formula; symmetry; theory; cell volume per atom [Å3/atom]; expt.
tetragonal GaBAs2; I-42d, No. 122; r²SCAN+rVV10; 18; -
hexagonal BiAg2Ba2Sb; P-6m2, No. 187; PBE; 33; -
rhombohedral ZrSrN2; R-3m, No. 166; PBE; 15; -
α-copper gallium oxide; -; PBE; 11; volume = 11.32 Å³/atom (diffraction)
orthorhombic CoPt2Si; Fmmm, No. 69; r²SCAN; 13; -
hexagonal FeCr3Ta2; P63/mmc, No. 194; r²SCAN; 14; -
cubic BiPd6Ce; Fm-3m, No. 225; PBE; 18; -
hexagonal AuDyGe; P63mc, No. 186; r²SCAN; 21; volume = 20.46 Å³/atom (diffraction)
tetragonal FeMnW4B4; P4/mbm, No. 127; r²SCAN; 11; -
UNiSi; Pnma; r²SCAN; 16; -
orthorhombic SnPdGd; Pnma, No. 62; r²SCAN; 22; volume = 22.08 Å³/atom (diffraction)
Rb2TlInH4; Pmmn; HSE06; 24; -